First-principles data

| crystal | symmetry | case | functional | remark | result | measured |
|---|---|---|---|---|---|---|
| Ca5Bi2O2 (calcium bismuth oxide) | P4/mmm | - | PBEsol | - | electron effective mass 0.17 m_e | - |
| ZrTiNi2Ge2 (zirconium titanium nickel germanide) | R3m | - | PET-OMat-S (machine-learned potential) | - | highest zone-centre vibration of the computed cell 278.6 cm⁻¹ | - |
| intermetallic YPdCd4 | F-43m | - | HSE06 | without LO-TO splitting | highest zone-center phonon 233 cm-1 | - |
| MoCuZn | P4mm | on the lattice of MoIrZn | HISS+SOC | - | density of states within about 0.2 eV of the Fermi level 0.300 states/eV per atom | - |
| BiSI | P3m1 | - | HSE06+D3 | - | theoretical smallest direct gap 2.710 eV | BiSI (Pnma): smallest direct gap 1.63 eV (room-temperature photoluminescence peak) |
| intermetallic FeIr3 | P4/mmm | - | PBEsol+DMFT | - | largest lasting moment of a d shell in the paramagnet 0.786 μB; largest instantaneous moment of a d shell 2.036 μB; mass enhancement of the quasiparticles 1.399 | - |
| BiSbTe3 | P2/m | at 0.5 GPa | r2SCAN+D3(BJ) | - | theoretical band gap 0.43 eV | - |
| Ta3N | P-6m2 | - | PBEsol | - | theoretical band gap 0.00 eV | - |
| MoTaGe2Si2 | Amm2 | - | AM05 | - | density of states within about 0.2 eV of the Fermi level 0.279 states/eV per atom | - |
| SrBi2HfO6 (strontium bismuth hafnium oxide) | R3 | - | HSE06 | - | theoretical band gap 4.29 eV | - |
| intermetallic ScCu2 | P6/mmm | - | HSE06 | - | theoretical band gap 0.00 eV | - |
| NiB (nickel boride) | Cmcm | - | PBEsol | - | density of states within about 0.2 eV of the Fermi level 0.285 states/eV per atom; mean Fermi velocity 4.546 10⁵ m/s | - |
| CsO (cesium oxide) | Cmce | uniaxial strain ∥ [010]: +2.25% | PBEsol | - | static dielectric constant 9.7 | - |
| CsZnSb | P-6m2 | - | r²SCAN | - | volume 36.5 Å³/atom | - |
| Rb2AuBr | Fm-3m | - | PET-MAD-S 1.6 (machine-learned potential) | - | shear modulus (Hill average) 18.58 GPa; Young's modulus (Hill average) 44.29 GPa; elastic constant C11 49.47 GPa; elastic constant C12 11.23 GPa; elastic constant C44 18.22 GPa; Poisson's ratio (Hill average) 0.192 | - |
| intermetallic NiV | Pm-3m | - | r²SCAN | without LO-TO splitting | highest zone-center phonon 242 cm-1 | - |
| KNa2BN2 | I4/mmm | - | PBEsol | - | lowest optical phonon at the zone centre (negative if imaginary) 89.74 cm⁻¹ | - |
| MgAg2SnTe4 (magnesium silver tin telluride) | I-42m | - | r²SCAN | - | density 5.359 g/cm³; mean distance to the nearest neighbour 2.789 Å; lattice constant a 6.431 Å; lattice constant c 13.02 Å; mean distance from the Te site to its 4 nearest neighbours 2.797 Å | - |
| Ca3MgO (calcium magnesium oxide) | Pm-3m | - | HSE06 | - | density of states within about 0.2 eV of the Fermi level 0.364 states/eV per atom | - |
| intermetallic Zr2CoAl8 | P4/mmm | - | MACE-MPA-0 (machine-learned potential) | - | volume 16.4 Å³/atom | - |
| ScBC | P63/mmc | - | PBEsol | - | resistivity at 300 K 5.7 μΩ cm | - |
| HfSnS4 (hafnium tin sulfide) | P3m1 | (0001) biaxial strain, ε = -0.75% | evGW0@r2SCAN | - | theoretical smallest direct gap 2.906 eV | - |
| ScGaAlN3 (scandium gallium aluminum nitride) | I4mm | - | vdW-DF-C09 | - | volume 9.9 Å³/atom | - |
| MoN2F4 | P-1 | uniaxial strain ∥ [100]: +1.6% | HSE06 | - | magnetic moment 0.29 μB/atom | - |
| CdHg2MgTe4 (cadmium mercury magnesium telluride) | I-4 | - | HSE06 | - | electron effective mass 0.09 m_e | - |
| Ca3HgZn2Te6 | P3m1 | - | PET-OMat-S+D3(BJ) (machine-learned potential) | - | formation energy -0.75 eV/atom | - |
| Ga7P3As2Sb2 | R3m | - | r²SCAN | - | lowest optical phonon at the zone centre (negative if imaginary) 34.02 cm⁻¹ | - |
| 2H-CuYO2 | P63/mmc | (0001) biaxial strain, ε = +1% | MACE-MPA-0 (machine-learned potential) | - | energy relative to the unstrained cell 1.822 meV/atom; mean in-plane stress, positive in tension 1.837 GPa | - |
| BaCuAs (barium copper arsenide) | P-6m2 | at the lattice parameters of BaPdAs | HSE06 | - | theoretical smallest direct gap 0.954 eV | - |
| KSmSe2 | R-3m | - | r2SCAN+SOC | - | density of states within about 0.2 eV of the Fermi level 0.690 states/eV per atom; largest spin moment on one atom 5.000 μB; largest orbital moment on one atom, in size 0.517 μB | - |
| CaCs2BrClI2 | Immm | - | PBEsol | - | transverse speed of sound in a polycrystal 1.304 km/s; elastic Debye temperature 125.8 K | - |
| 211 MAX phase AlV2C | - | - | r²SCAN | - | lattice constant a 2.886 Å; lattice constant c 13.12 Å; density 4.945 g/cm³; mean distance to the nearest neighbour 2.188 Å; shortest distance from C to its first shell of neighbours 2.009 Å; longest distance from C to its first shell of neighbours 2.009 Å | a = 2.91, c = 13.14 Å (powder, XRD), density 4.82 g/cm³ (211 MAX phase, theoretical density from lattice parameters) |